DFT results

Crystal; Symmetry; System; Functional; Remark; Result; expt.
HfSe2 (hafnium(IV) selenide); P4_2/nmc, #137; -; WC; doubtful: the gap is so narrow that the bands may be crossed or inverted; calculated band gap 0.1 eV; HfSe2 (P-3m1): band gap 1.13 eV
Ga3In2N5; R-3m; -; PBEsol; -; volume 11 Å³/atom; -
Na2Bi2S3Te; Cm; -0.8% uniaxial strain along [100]; PET-OMat-S (machine-learned potential); -; volume 27 Å³/atom; -
ordered Mg0.5Cd0.5S; P3m1, #156; -; revTPSS; -; calculated band gap 2.2 eV; -
PbGe5C2; P3m1, #156; at 0.5 GPa; revPBE; -; density of states within about 0.4 eV of the Fermi level 0.184 states/eV per atom; -
ferroelectric orthorhombic hafnium(IV) oxide; -; +1.5% biaxial strain in the (001) plane; CHGNet 0.3.0 (machine-learned potential); -; volume 12 Å³/atom; unstrained HfO2 (P21/c): volume 11.53 Å³/atom (diffraction)
LiCuS (lithium copper sulfide); F-43m, #216; -; PBEsol+D3(BJ); -; calculated smallest direct gap 1.218 eV; -
Ni6InAs (nickel indium arsenide); P4/mmm, #123; -1% biaxial strain in the (001) plane; MACE-MPA-0 (machine-learned potential); -; volume 12 Å³/atom; -
LuTaPtZn; P4mm; on the lattice of ZrTaPtZn; r2SCAN; -; "density of states within about 0.2 eV of the Fermi level 0.743 states/eV per atom; mean Fermi velocity 4.106 10⁵ m/s"; -
Li2Au3Cl6 (lithium gold chloride); C2/m, #12; -; optB88-vdW; -; volume 22 Å³/atom; -
YGa2; P6/mmm; -3% uniaxial strain along [0001]; LAK; -; "density of states within about 0.2 eV of the Fermi level 0.423 states/eV per atom; mean Fermi velocity 6.490 10⁵ m/s; uniaxial stress, positive in tension -3.644 GPa"; -
ZnPbS2 (zinc lead sulfide); Pmmn, #59; -; PBEsol; -; calculated smallest direct gap 1.064 eV; -
ordered Mg0.375Cd0.125Zn0.5O; Pm, #6; -; HSE06@PBE; -; calculated smallest direct gap 2.837 eV; -
BaCrSb2 (barium chromium antimonide); I4/mmm, #139; -; r2SCAN; -; "density of states within about 0.2 eV of the Fermi level 0.680 states/eV per atom; largest spin moment on one atom 3.745 μB"; -
ordered Ga0.625Al0.375Se; P3m1, #156; +3% biaxial strain in the (0001) plane; MACE-MPA-0+D3(BJ) (machine-learned potential); -; volume 26 Å³/atom; -
ordered Ti0.8Zr0.2N; R-3m, #166; at 6 GPa; PBEsol; -; density of states within about 0.2 eV of the Fermi level 0.395 states/eV per atom; -